Q: What does DFT-PBEsol give for TiPd3 in I4/mmm?
A: The mean atomic volume is 14.5 A^3/atom.
In the lab, TiPd3 (Pm-3m) shows a volume of 13.94 Å³/atom (diffraction).